Task: estimate the LDA result for a nanosheet of ordered In<sub>0.5</sub>Ga<sub>0.5</sub>S (two monolayers in the same orientation, sulfur above gallium) (remark: doubtful).
Answer: valence band maximum below the vacuum level 5.81 eV

Q: What does SevenNet-l3i5 (machine-learned potential) give for Hf2SiGeO8 in Cmmm (1 + 1 superlattice)?
A: The volume is 10.8 A^3/atom.

In the lab, TiSe2 (P-3m1) shows a volume of 21.80 Å³/atom (diffraction).
Task: estimate the r²SCAN+D3(BJ) result for 1T-TiSe<sub>2</sub>.
Answer: volume 21.8 A^3/atom

Q: What does r2SCAN give for a sheet of SnSb2Te4 (two layers, turned 180°, Te over Sb) (remark: doubtful)?
A: The electron affinity is 4.22 eV.

Task: estimate the r2SCAN result for ordered Ba<sub>0.5</sub>Sr<sub>0.5</sub>PtAl in Pmm2, orthorhombic (2/2 superlattice).
Answer: DOS near E<sub>F</sub> (about ±0.4 eV) 0.615 states/eV per atom

Task: estimate the PBE+D3(BJ) result for a nanosheet of CdInAlS<sub>4</sub> (2L, parallel orientation, S eclipsing S) (remark: doubtful).
Answer: valence band maximum below the vacuum level 5.05 eV

Measurements on SrTiO3 (Pm-3m) find an electron mass of 1.3 m_e (density-of-states, degenerate n-type, Schottky barrier tunnelling).
Q: What does PBEsol give for cubic SrTiO3 in Pm-3m?
A: The effective mass of electrons is 0.55 m₀.

Q: What does PBE give for AlInGaP<sub>2</sub>As in Pmm2, orthorhombic (2/2 superlattice)?
A: The formation energy is -0.38 eV atom⁻¹.